compound  space group  functional  remark  E_form [eV/atom]  measured
NaHHf2O5  Cm, #8  SCAN  doubtful: it includes the strain energy of another functional's geometry  -2.95  -
InGaAl2Sb4  Amm2  PBEsol  -  -0.09  -
Sn2TiS3Se3  P3m1, #156  LDA  -  -0.67  -
ordered CrP0.5As0.5  Pmn21, #31  PBEsol  doubtful: it includes the strain energy of another functional's geometry  -0.40  -
ScNbNi2  Pm, #6  RPBE  doubtful: it includes the strain energy of another functional's geometry  -0.29  -
MoCr3O8  P2/m, #10  PBE  doubtful: it includes the strain energy of another functional's geometry  -1.95  -
KCuMoN2  P-4m2, #115  PBE  doubtful: it includes the strain energy of another functional's geometry  0.06  -
WTeMoO9  P3m1  PBE  -  -1.59  -
TiBiFe2O6  C2/m, #12  PBEsol  not the ground state  -1.45  -
Si2Sb2O  I4/mmm, #139  PBE  -  -0.38  -
ReTe2  P-3m1  MACE-MPA-0 (machine-learned potential)  doubtful: it includes the strain energy of another functional's geometry  0.28  -
Hf2Zr2C3N  R3m, #160  LDA  doubtful: it includes the strain energy of another functional's geometry  -1.40  -
GeSn2N4  I-42d  PBEsol  doubtful: it includes the strain energy of another functional's geometry  0.09  -
ZrTe2  P-3m1, #164  PBE+D3(BJ)  -  -0.89  formation enthalpy = -294.1 kJ/mol (powder, 298.15 K, fluorine combustion calorimetry)
ordered Ga0.5Al0.5As0.5Sb0.5  Pmm2, #25  LDA  doubtful: it includes the strain energy of another functional's geometry  -0.23  -
LiNbO3  C2/m, #12  SevenNet-0 (machine-learned potential)  -  -2.45  LiNbO3 (R3c): formation enthalpy = -1338 kJ/mol, or -2.774 eV/atom